DFT results

Q: What does PET-MAD-S 1.6 (machine-learned potential) give for rhombohedral Sb (R-3m) (-1% uniaxial strain along [11-20])?
A: The energy relative to the unstrained cell is 0.489 meV/atom and the uniaxial stress, positive in tension is -0.492 GPa.

Task: estimate the DFT (LDA) result for SnSrTi2O6 (Fm-3m, No. 225).
Answer: volume 11.6 Å³/atom

Q: What does DFT-PBEsol give for Zn2ScAl3O8 (Cm)?
A: The formation energy is -2.58 eV/atom.

Task: estimate the BLYP result for InGaZnO4 (R3m) (-2.4% uniaxial strain along [0001]).
Answer: calculated band gap 1.05 eV
Experimentally, unstrained InGaZnO4 (R-3m) has a band gap of 3.27 eV (powder, optical gap).

Task: estimate the PET-OMAD-S (machine-learned potential) result for A15 Cr3Ge (+1% biaxial strain in the (001) plane).
Answer: volume 11.8 Å³/atom

Q: What does DFT-HSE06 give for hexagonal diamond silicon (P63/mmc, No. 194)?
A: The calculated smallest direct gap is 1.734 eV.
Experimentally, Si (Fd-3m) has a smallest direct gap of 3.4 eV (300 K).

Q: What does PBE+SOC give for SrInSi2 (P4/mmm, No. 123) (at 0.5 GPa)?
A: The density of states within about 0.2 eV of the Fermi level is 0.436 states/eV per atom.

Q: What does DFT-PBE give for ordered W0.5Mo0.5N (P3m1, No. 156) (+1.2% uniaxial strain along [11-20])?
A: The density of states within about 0.2 eV of the Fermi level is 0.356 states/eV per atom, the energy relative to the unstrained cell is 2.423 meV/atom and the uniaxial stress, positive in tension is 6.095 GPa.